First-principles data

According to PW91, a (001) slab of fcc Co (8.8-Å-thick slab) has a work function Φ of 4.66 eV. In the lab, Co (fcc, Fm-3m) shows a work function of 5 eV.

At the PBE level, a (111) slab of Cu [Fm3̄m] (8.4-Å-thick slab) shows a work function Φ of 4.75 eV. In experiments on it, the work function is 4.94 eV (fcc, (111) face, photoemission spectral width with He I).